Computed values

Crystal	Space group	System	Method	Remark	Electron affinity [eV]	lab value
tetragonal AgGaS2 (110) surface	-	d_slab = 18.0 Å	DFT (r2SCAN)	-	4.27	-
rhombohedral SnBiSbTe4	No. 166	two-dimensional structure, 2-layer	DFT-LDA	-	4.58	-
monoclinic BiSb3Te6	No. 6	two-dimensional structure, 2-layer	PBE+D3(BJ)	-	4.32	-
monoclinic Pb6S5Se (010) surface	No. 12	d_slab = 18.9 Å	DFT (r2SCAN)	-	3.97	-
orthorhombic AlGaN2 (100) surface	No. 29	d_slab = 13.7 Å	PW91	-	3.57	-
PbSe	-	(001) thin film, about 9 Å thick, with barium in place of the outermost lead	DFT (PBEsol)	-	2.55	-
thortveitite-type In2Si2O7 (110) surface	-	d_slab = 5.2 Å	HSE06@PBE	-	4.71	-
GeCrTe3	-	Fe_Cr center in a sheet, 1 out of 6	DFT (PBE)	-	4.57	-
scotlandite (PbSO3)	-	(010) surface plane, d_slab = 8.0 Å	HSE06@PBE	-	3.09	-
wurtzite MgO (11-20) surface	-	d_slab = 13.2 Å	r2SCAN+D4	-	2.02	MgO (Fm-3m): electron affinity = 1 eV
trigonal MoSeTe	No. 164	two-dimensional structure, 1-layer	PBE+D2	doubtful	4.17	-
zinc-blende InSb	F-43m	(110) surface, 11.7 Å film	DFT (PBE)	-	4.03	electron affinity = 4.59 eV (single crystal, (110) face, photoelectric threshold minus gap)
MgCd4S4Te	I-4m2	(100) surface, 8.6 Å film	hybrid DFT (HSE06)	-	3.81	-
rhombohedral B2NP (11-20) surface	No. 160	d_slab = 5.8 Å	DFT (PBE)	-	4.21	-
orthorhombic In3PAs2 (010) surface	No. 44	d_slab = 6.4 Å	PW91	-	4.42	-
Si2GeN4	P21/m	(010) surface, 6.0 Å film	PBE+D3	-	4.71	-
rhombohedral GaS	No. 166	two-dimensional structure, 3-layer	DFT-LDA	-	4.16	-
monoclinic MnC2O6	No. 14	two-dimensional structure, 1-layer	PBE+D3(BJ)	-	6.73	-
YBr3	C2/m	sheet, 1 layer	DFT-LDA	-	3.75	-
rhombohedral Bi2Te2Se	No. 166	two-dimensional structure, 3-layer	PBE+D3(BJ)	-	4.64	-
InP	-	(110) film, about 12 Å thick, with Sb for the outermost P	DFT (PBE)	-	3.79	-
α-SnSe	Pnma	sheet, 3 layers	rev-vdW-DF2	-	3.78	SnSe (orthorhombic (GeS-type, Pnma)): electron affinity = 4.03 eV ((100) face, photoemission plus optical absorption)
beta-Ge3N4	P63/m	(0001) surface, 7.7 Å film	LAK	-	4.89	-
monoclinic Ga3Se2S	No. 8	two-dimensional structure, 1-layer	PBE+D3(BJ)	doubtful	3.91	-